Simulation summary

| formula | space group | system | theory | remark | result | observed |
|---|---|---|---|---|---|---|
| NaAg4Sn2 | R-3m, rhombohedral | - | PBE+D3(BJ) | doubtful: it includes the strain energy of another functional's geometry | E_form 0.0 eV/atom | - |
| CuCrOS | Pm | +3.6% shear strain between [010] and [100] | DFT (PBE) | - | net magnetic moment μ 0.0 μB/atom | - |
| Tl2CO3 | P6_3/mcm, hexagonal | - | DFT (PBE) | - | CBM effective mass 0.37 m₀ | - |
| CoNiGe4 | R-3m, rhombohedral | -0.5% [0001] uniaxial strain | DFT (PBEsol) | - | mean density of states in a window of roughly ±0.2 eV centred on E_F 0.340 states/eV per atom; strain energy 0.174 meV/atom; uniaxial normal stress (compression negative) -0.672 GPa | - |
| ordered PbS0.5Se0.5 | - | ultrathin sheet, ε_biax = +0.5% in plane | revPBE | - | conduction band minimum below the vacuum level 3.0 eV | - |
| Ag2CdSn | P3m1, trigonal | ε_biax = +3% in the (10-10) plane | PBEsol+D3(BJ) | - | theoretical energy gap 0.0 eV | - |
| Nd2TiAlO6 | P4/mmm, tetragonal | - | DFT (PBE) | not the ground state | density 6.639 g/cm³; average nearest-neighbour interatomic distance 2.064 angstrom; unit-cell parameter a 3.868 angstrom; unit-cell edge length c 7.679 angstrom; average distance from the Nd site to its 12 nearest neighbors 2.729 angstrom | - |
| MnFe2Pt9 | P4/mmm, tetragonal | - | MACE-MPA-0 (machine-learned potential) | without LO-TO splitting | highest phonon wavenumber at q = 0 (without LO–TO splitting) 200 cm⁻¹ | - |
| KBiHf2Se6 | P4/mmm, tetragonal | - | r2SCAN meta-GGA | - | cell volume per atom 28 Å3/atom | - |
| K2BiNbO6 | Fm-3m, cubic | - | r2SCAN meta-GGA | - | E_form -2.0 eV/atom | - |
| Cs3Rb2Br2I3 | I4/mmm, tetragonal | - | DFT (PBE) | - | CBM effective mass 0.35 m₀ | - |
| YCrO3 | Pnma | -1% biaxial strain in the (100) plane | DFT (PBE) | not the ground state | net magnetic moment μ 0.6 μB/atom | - |
| ordered Sn0.25Si0.75 | Fmm2, orthorhombic | under uniaxial strain of +3% in the [001] direction, other dimensions fixed | PET-MAD-S 1.6 (machine-learned potential) | without LO-TO splitting | highest phonon wavenumber at q = 0 (without LO–TO splitting) 446 cm⁻¹ | - |
| CdSn3S2Se2 | R-3m, rhombohedral | - | WC | - | theoretical energy gap 0.0 eV | - |
| Ni3Ru | R-3m | - | DFT-LDA | doubtful: it includes the strain energy of another functional's geometry | E_form 0.2 eV/atom | - |
| BaTi2HfO6 | R32, rhombohedral | under an applied pressure of 3 GPa | DFT (PBEsol) | - | mean density of states in a window of roughly ±0.2 eV centred on E_F 0.428 states/eV per atom; spin polarisation near the Fermi level 30.93 %; highest spin moment of any atom 0.533 Bohr magnetons | - |
| MoSnTe4 | P3m1, trigonal | - | r2SCAN meta-GGA | - | mean density of states in a window of roughly ±0.2 eV centred on E_F 0.714 states/eV per atom | - |
| Sn2PtS5Se | Cm, monoclinic | +3% biaxial (100) strain at constant perpendicular cell length | DFT (PBE) | doubtful: the k-points may have missed a band edge, or a crossing of bands | CBM effective mass 1.20 m₀ | - |
| Ba2SmCu3O7 | Pmmm, orthorhombic | ε_biax = +1.2% in the (001) plane | DFT (PBEsol) | - | d_max from Ba to its first coordination shell 2.956 angstrom; strain along the (001) plane normal -1.006 % | - |
| HLuO2 | Pa-3, cubic | using the HInO2 cell parameters | HSE06 hybrid DFT | - | theoretical E_g (direct) 6.974 eV | - |
| BiRuFe2O6 | R3, rhombohedral | under an applied pressure of 5 GPa | DFT (PBEsol) | not the ground state | net magnetic moment μ 0.7 μB/atom | - |
| SnCuSi2O6 | C2/c, monoclinic | - | r2SCAN meta-GGA | - | cell volume per atom 13 Å3/atom | - |
| CsCl-type CsI | Pm-3m | - | DFT-LDA | - | cell volume per atom 43 Å3/atom | volume = 47.62 Å³/atom (diffraction) |
| Ti2WVSi4 | Pmmm, orthorhombic | - | r2SCAN meta-GGA | - | mean density of states in a window of roughly ±0.2 eV centred on E_F 0.497 states/eV per atom | - |
| PbV2P4O14 | P-1, triclinic | using the CdV2P4O14 cell parameters | PBEsol+U | - | highest spin moment of any atom 1.840 Bohr magnetons | - |
| MgGeN2 | R3m, rhombohedral | ε_biax = +2% in the (0001) plane | DFT-LDA | doubtful | softest optical mode frequency at q = 0 (negative if unstable) 171.8 cm⁻¹ | - |
| Ni2Ge | P63/mmc | +1% biaxial strain in the (0001) plane | DFT (PBE) | - | strain along the (0001) plane normal -0.664 % | - |
| WSSe | R3m | - | PBE+D3(BJ) | - | density 8.840 g/cm³; average nearest-neighbour interatomic distance 2.451 angstrom; unit-cell parameter a 3.218 angstrom; unit-cell edge length c 18.53 angstrom; average distance from the W site to its 6 nearest neighbors 2.471 angstrom | - |
| ordered Mg0.5Zn0.5O | P3m1, trigonal | - | DFT (PBE) | - | static k value 8 | - |
| In3PAs2 | Imm2, orthorhombic | - | DFT (PBEsol) | - | unit-cell parameter a 4.256 angstrom; unit cell dimension b 12.77 angstrom; unit-cell edge length c 6.012 angstrom; density 5.339 g/cm³; average nearest-neighbour interatomic distance 2.578 angstrom | - |
| Sc3GaC | Pm-3m, cubic | - | WC | doubtful | mean density of states in a window of roughly ±0.2 eV centred on E_F 0.171 states/eV per atom | - |
| tetragonal InTe | - | +3% shear, axes [100] and [001] | DFT (PBE) | - | theoretical energy gap 0.0 eV | unstrained InTe (tetragonal TlSe-type, I4/mcm): band gap = 0.4 eV (77 K, scanning tunnelling spectroscopy) |